Calculated properties

PBEsol run on w-BN, -3% axial strain in the [112̄0] direction finished: volume = 5.7 Å^3/atom [experiment: unstrained BN (F-43m): volume = 5.91 Å³/atom (diffraction)]
LDA run on In2Al5As4P3 (R3m) finished: volume = 22.7 Å^3/atom
PBEsol run on NiPt₅Rh₂ (I4/mmm) finished: volume = 14.2 Å^3/atom
SevenNet-0 (machine-learned potential) run on LaCr₂Si₂C (P4/mmm), -0.5% axial strain in the [001] direction finished: volume = 14.6 Å^3/atom
SevenNet-l3i5 (machine-learned potential) run on MgCd₂Sn (P4/mmm) finished: volume = 23.8 Å^3/atom
PBEsol run on LaAg2In2 (Fmmm) finished: volume = 23.9 Å^3/atom
SevenNet-l3i5 (machine-learned potential) run on RbKAgTiOF5 (Imm2) finished: volume = 17.1 Å^3/atom
r2SCAN run on beta-PtAl finished: volume = 14.4 Å^3/atom
HSE06 run on γ′-TiNi₃ finished: volume = 11.3 Å^3/atom [experiment: TiNi3 (P63/mmc): volume = 11.67 Å³/atom (diffraction)]
r2SCAN run on PtCu (Cmcm) finished: volume = 13.5 Å^3/atom
LDA run on Zn2Ga2Sn (P-3m1) finished: volume = 18.9 Å^3/atom
PET-MAD-S 1.6 (machine-learned potential) run on Cu₇AgP₄ (P4̄3m) finished: volume = 14.1 Å^3/atom
LDA run on LiO₂Cl (Cmcm), at 2 GPa finished: volume = 11.6 Å^3/atom [experiment: LiO2Cl (P42/ncm) at ambient pressure: volume = 14.35 Å³/atom (293 K, diffraction)]
HSE06 run on LaPtCuGa (R3m) finished: volume = 20.7 Å^3/atom
PBEsol run on Zn₂Ge₂P₃Bi (C2) finished: volume = 22.1 Å^3/atom
PBEsol run on Nb₃Ru₂Cu (P4/mmm) finished: volume = 15.2 Å^3/atom